compound  symmetry  case  lab value  method  remark  calculated direct band gap [eV]
ordered MgSe₀.₇₅S₀.₂₅  Pm3̄m  +2.4% shear deformation between [001] and [110]  -  PBE0@PBE  -  3.327
lead(II) zirconate (PbZrO₃)  Amm2  -  -  LAK  -  3.487
AlGaInP₃  P3m1  +3% shear deformation between [0001] and [112̄0]  -  HSE06@PBE  -  1.727
ordered Sn₀.₅Ge₀.₂₅Si₀.₂₅O₂  Cmm2  -  -  HSE03  -  2.728
ordered W₀.₇₅Mo₀.₂₅S₂  Pmm2  biaxially strained by -1% in the (010) plane  W0.75Mo0.25S2 (alloy, P63/mmc): optical gap = 1.9 eV (1 layer, reflectance contrast at room temperature)  GFN1-xTB (tight binding)  -  1.718
alpha-quartz GeO2  P3221  -  band gap = 6.6 eV (hexagonal, quartz type)  HSE03  -  4.893
tetragonal perovskite strontium zirconium trioxide  -  uniaxial strain ε = -1.6% along [001]  -  BLYP  -  3.616
ZrTe₂O₈  P3̄m1  -  -  PBE0@PBE  -  5.222
ordered Hf₀.₅Ti₀.₅NiSn  Pmn2₁  -  -  HSE03  -  0.414
rutile tin(IV) oxide  -  -  band gap = 3.6 eV (rutile, direct, low temperature)  mBJ  -  2.526
ordered PbZr₀.₅Ti₀.₅O₃  Pmm2  -  -  HSE06  -  3.616
NaCuHfN2  P-4m2  -  -  GW (G0W0 from LDA)  -  1.581
pyrochlore Bi2Sn2O7  Fd-3m  -  -  PBEsol  -  2.907
ordered GaAs₀.₅P₀.₅  Cm  uniaxial strain ε = +2% along [001]  GaAs0.5P0.5 (alloy, F-43m): smallest direct gap = 2.04 eV (polycrystal, 1e+17 carriers per cm³, 300 K, electroreflectance)  HSE06@PBE  -  1.775
CoNbS4  -  sheet, +1.5% uniaxial strain along a shortest lattice vector, other dimensions held  -  PBE  doubtful: the gap is so narrow that the bands may be crossed or inverted  0.082
BaCaMoWO8  I-4  -  -  HSE06  -  5.334
MgLaYO4  I4mm  on the lattice of MgLaScO4  -  HSE06  -  4.422
ordered W₀.₅Mo₀.₅O₂  Cm  under 1.5 GPa pressure  -  PBE+D3(BJ)  -  1.341
Hg₄PbS₅  Imm2  biaxially strained by +2% in the (100) plane  -  PBE+D3  -  0.838
HfZr3O8  Pmm2  +2% uniaxial strain along [010]  -  HSE06@PBE  -  6.163
Zn₂CdS₃  R3  biaxially strained by -2% in the (0001) plane  -  HSE06@PBE  -  2.593
SbBN₂  C2/m  biaxially strained by -2.4% in the (100) plane  -  B3LYP  -  1.742
cubic perovskite lead metastannate  -  4 GPa, initial space group Pm-3m  PbSnO3 (Fd-3m) at ambient pressure: band gap = 2.8 eV (powder, UV-vis diffuse reflectance)  HSE06  -  4.159
SnZrS₄  -  atomically thin sheet, in-plane uniaxial ε = +3%, ⊥ shortest lattice translation  -  HSE06@PBE  -  1.805
ordered Ge₀.₁₈₇₅Si₀.₈₁₂₅  Cm  under uniaxial strain of +2% in the [100] direction, other dimensions fixed  -  rev-vdW-DF2  -  0.560
ScGe₂SbS₅  P3m1  -  -  LDA  -  0.812
InAlO₃  R3c  under 10 GPa pressure  -  HSE06@PBE  -  4.032
TaBiSr₂O₆  Pmm2  at the lattice parameters of Ba₂BiTaO₆  -  HSE06@PBE  -  3.221
SnBaK₂O₄  C2/m  -  -  LAK  -  2.351
Mo2Se3Te  P3m1  -  Mo2Se3Te (alloy, P63/mmc): optical gap = 1.42 eV (1 layer, photoluminescence peak)  HSE06@PBE  -  1.691
ordered Si₁.₅Ge₁.₅N₄  R3  uniaxial strain ε = +4.5% along [0001]  -  HSE06  -  4.074
wurtzite GaN  P63mc  at 12 GPa  GaN (wurtzite, P63mc) at ambient pressure: band gap = 3.39 eV (298 K)  GW (G0W0 from PBE)  -  3.393